Formula  Space group  Theory  Result  experiment
scheelite-type ThGeO$_{4}$  -  HSE  calculated minimum direct energy gap 6.12 eV  -
monoclinic K$_{2}$LuScS$_{4}$  P2/c  HSE  calculated minimum direct energy gap 3.04 eV; calculated density 3.69 g/cc; energy above the lowest-energy combination of other phases 4 meV per atom  -
tetragonal NaCu$_{2}$TaS$_{4}$  P$\bar{4}$2m  r²SCAN+rVV10  calculated minimum direct energy gap 2.36 eV  -
tetragonal LiSi  I4$_{1}$/a  HSE  calculated minimum direct energy gap 0.87 eV  -
tetragonal ReAlSi  P4/nmm  HSE  calculated minimum direct energy gap 1.65 eV  -
orthorhombic Li$_{2}$CdBr$_{4}$  Pmn2$_{1}$  r²SCAN+rVV10  calculated minimum direct energy gap 3.86 eV  -
orthorhombic LaScS$_{3}$  Pnma  HSE  calculated minimum direct energy gap 2.79 eV  -
delafossite CuAlO$_{2}$  R$\bar{3}$m  HSE  calculated minimum direct energy gap 3.97 eV  -
tetragonal PbPdF$_{4}$  I4/mcm  HSE  calculated minimum direct energy gap 3.39 eV  -
(NH4)3Si4H8Cl3  P2  HSE  calculated minimum direct energy gap 3.86 eV  -
Li2SrSiS4  I-42m  HSE  calculated minimum direct energy gap 3.78 eV  band gap = 3.94 eV (tetragonal)
orthorhombic PbAcO$_{2}$Cl  Cmcm  HSE  calculated minimum direct energy gap 4.46 eV  -
rhombohedral Na$_{4}$BeAs$_{2}$  R$\bar{3}$m  HSE  calculated minimum direct energy gap 1.42 eV  -
monoclinic BiSn$_{3}$Se$_{4}$Br  Cm  HSE  calculated minimum direct energy gap 0.82 eV  -
Cs8Hf4AsF21  P3m1  PBE0  calculated minimum direct energy gap 3.67 eV; calculated density 4.93 g/cc  -
TlGaF4  C2/c  HSE  calculated minimum direct energy gap 5.58 eV; calculated density 6.39 g/cc; energy above the lowest-energy combination of other phases -20 meV per atom  -
trigonal Ag$_{2}$MgTe$_{2}$  P$\bar{3}$m1  HSE  calculated minimum direct energy gap 1.45 eV  -
hexagonal KNaBeH$_{4}$  P6$_{3}$  HSE  calculated minimum direct energy gap 5.85 eV  -
monoclinic Sr$_{2}$Ca$_{2}$SnS$_{5}$  C2/m  HSE  calculated minimum direct energy gap 2.20 eV  -
monoclinic Zn$_{3}$In$_{2}$S$_{6}$  P2/m  HSE  calculated minimum direct energy gap 2.80 eV  Zn3In2S6 (P3m1): band gap = 2.8 eV (optical absorption)
tetragonal Cs$_{2}$Hf$_{2}$TaF$_{15}$  P4/m  r²SCAN  calculated minimum direct energy gap 5.16 eV  -
tetragonal CuAlSi$_{2}$P$_{4}$  I$\bar{4}$  HSE  calculated minimum direct energy gap 1.66 eV; calculated density 3.03 g/cc  -
tetragonal TlAcTe$_{2}$  I4$_{1}$/amd  HSE  calculated minimum direct energy gap 2.00 eV  -
KPN2  I-42d, no. 122  HSE  calculated minimum direct energy gap 5.27 eV  -
monoclinic Rb$_{2}$GaCl$_{7}$  P2$_{1}$/m  HSE  calculated minimum direct energy gap 4.32 eV; calculated density 2.39 g/cc; energy above the lowest-energy combination of other phases 17 meV per atom  -
Zn2(SO4)S  I-42d  HSE  calculated minimum direct energy gap 5.11 eV  -
CsNbO2F2  P31m  r²SCAN  calculated minimum direct energy gap 4.23 eV  -
Li2ZrF6  C2/c  HSE  calculated minimum direct energy gap 7.95 eV  -
triclinic KAlAs$_{2}$O$_{7}$  P$\bar{1}$  HSE  calculated minimum direct energy gap 5.58 eV  -
orthorhombic RaPb$_{2}$F$_{6}$  Immm  HSE  calculated minimum direct energy gap 6.26 eV; calculated E$_{gap}$ with SO coupling 5.40 eV; calculated density 7.36 g/cc; energy above the lowest-energy combination of other phases 12 meV per atom  -
Mg3OsH8  C2  HSE  calculated minimum direct energy gap 5.22 eV  -
ThTiBr4Cl4  C2  HSE  calculated minimum direct energy gap 3.16 eV  -